Ga<sub>2</sub>B<sub>2</sub>N<sub>3</sub>P (space group Pmm2) was studied in rSCAN, where its theoretical bandgap equals 0.00 eV.

Cu2Ga2HfSnO8 (space group Imm2) (on the lattice of Cu2In2HfSnO8) was studied in r2SCAN, where its average distance from each atom to its closest neighbor equals 2.049 Å and its Ga-site bond length averaged over the 6 nearest neighbours equals 2.092 Å.

argutite (GeO<sub>2</sub>) (ε_[001] = -1.5%, uniaxial) was studied in PBE, where its strain averaged over the two transverse directions equals 0.576 %.

B2 RuAl (space group Pm-3m) was studied in PBEsol, where its mean density of states in a window of roughly ±0.2 eV centred on E<sub>F</sub> equals 0.786 states/eV per atom, its average electron speed at the Fermi level equals 5.631 10⁵ m/s, its isotropic shear modulus μ (Hill approximation) equals 114.2 GPa, its Young's modulus E in the Hill approximation equals 292.1 GPa, its second-order elastic constant C<sub>11</sub> equals 336.1 GPa and its second-order elastic constant C<sub>12</sub> equals 161.7 GPa. Measurements on it find a shear modulus of 106 GPa (polycrystal, experimental column of Table 8) and a Young's modulus of 267 GPa.

Within GLLB-SC, ordered Cd<sub>0.5</sub>Zn<sub>0.5</sub>S (space group P-4m2) (+2% [110] uniaxial strain, lateral dimensions fixed) is found to have a hole effective mass m<sub>h</sub>* harmonically averaged over directions of 0.397 mₑ.

Within PBEsol, minium (Pb<sub>3</sub>O<sub>4</sub>) (ε_[100] = -1%, uniaxial) is found to have a hole effective mass m<sub>h</sub>* harmonically averaged over directions of 1.084 mₑ, a total energy per atom referenced to zero strain of -0.001 meV/atom and a σ (uniaxial, tension positive) of 0.024 GPa.

Within r2SCAN, GaAlSb2 (space group C2/m) (+1% biaxial strain in the (001) plane) (remark: doubtful) is found to have a total energy per atom referenced to zero strain of 1.735 meV/atom.

GaP (strained +1.5% in shear between [110] and [001]) was studied in PBE+D3(BJ) (remark: without LO-TO splitting), where its ω<sub>max</sub>(Γ) equals 362 cm⁻¹. Measurements on unstrained GaP (F-43m) find a highest zone-centre phonon of 364.2 cm⁻¹ (far-infrared ellipsometry).

Within PBEsol, Li<sub>7</sub>AgO<sub>4</sub> (space group P2/m) is found to have a crystal density of 2.463 g/cm^3, an average distance from each atom to its closest neighbor of 1.815 Å, an a-axis lattice constant of 4.600 Å, a lattice constant b of 5.704 Å, a unit-cell edge length c of 5.665 Å and an interaxial angle β in the conventional cell of 90.43 °.

Within LDA, TiSi (space group Cmmm) (ε_[001] = -0.8%, uniaxial) is found to have a volume per atom of 13.8 A^3/atom.

Within r2SCAN, MoTi<sub>3</sub>N<sub>2</sub> (space group Imm2) (ε_[001] = +3%, uniaxial) is found to have a d<sub>max</sub> from N to its first coordination shell of 2.091 Å and a strain averaged over the two transverse directions of -0.598 %.

Within PBEsol, Pb<sub>6</sub>SeTe<sub>5</sub> (space group P-3m1) (ε_[11-20] = -1%, uniaxial) (remark: doubtful) is found to have a hole effective mass m<sub>h</sub>* harmonically averaged over directions of 0.104 mₑ.

ZnSiO<sub>3</sub> (space group R32) was studied in PBE (remark: doubtful: it includes the strain energy of another functional's geometry), where its ΔE<sub>f</sub> equals -2.00 eV per atom. Experiment gives ZnSiO3 (phase not stated) a formation enthalpy of -1232 kJ/mol (298 K).

SnPbO<sub>3</sub> (space group Amm2) was studied in LDA, where its volume per atom equals 13.3 A^3/atom. In the lab, SnPbO3 (Fd-3m) shows a volume of 15.39 Å³/atom (diffraction).

Within rSCAN, Bi2O2Se (space group I4/mmm) is found to have a theoretical bandgap of 0.97 eV.

AlIn<sub>2</sub>As<sub>3</sub> (space group I-4m2) (ε_[110] = -2%, uniaxial) was studied in PBEsol, where its total energy per atom referenced to zero strain equals 1.775 meV/atom and its σ (uniaxial, tension positive) equals -1.046 GPa.

Within PET-MAD-S 1.6 (machine-learned potential), Cd<sub>7</sub>S<sub>2</sub>Se<sub>5</sub> (space group Immm) (remark: without LO-TO splitting) is found to have an ω<sub>max</sub>(Γ) of 232 cm⁻¹.

Li<sub>2</sub>S (space group Fm-3m) (4 GPa) was studied in PBEsol (remark: doubtful), where its volume per atom equals 14.2 A^3/atom. When Li2S (Fm-3m) at ambient pressure is measured, the volume is 15.62 Å³/atom (diffraction).

Cu2O (space group Pn-3m) (+1.5% biaxial strain in the (001) plane, other dimensions held) was studied in HSE06+D3(BJ), where its theoretical direct gap E<sub>g</sub>,dir equals 1.946 eV. As measured, unstrained Cu2O (Pn-3m) has a band gap of 2.2 eV (direct).

Within HSE06+D3(BJ), cubic perovskite HgCsF<sub>3</sub> ((001) plane strained biaxially by -1%) is found to have a theoretical bandgap of 2.41 eV.

L12 PtCu<sub>3</sub> was studied in SevenNet-0 (machine-learned potential) (remark: without LO-TO splitting), where its ω<sub>max</sub>(Γ) equals 215 cm⁻¹.

Ba2TaTiO6 (space group P4/mmm) was studied in r2SCAN, where its volume per atom equals 13.3 A^3/atom.

Within PBEsol, ordered Ba<sub>0.5</sub>Sr<sub>0.5</sub>Si<sub>2</sub> (space group P2/m) ((010) plane strained biaxially by +1.5%) is found to have an a-axis lattice constant of 5.206 Å, a lattice constant b of 3.976 Å, a unit-cell edge length c of 7.049 Å, a crystal density of 3.838 g/cm^3, an average distance from each atom to its closest neighbor of 2.683 Å and a min. Ba–1NN distance of 3.241 Å.

Within PBE, ordered HfGe<sub>0.5</sub>Si<sub>1.5</sub> (space group C2) is found to have a theoretical bandgap of 0.00 eV.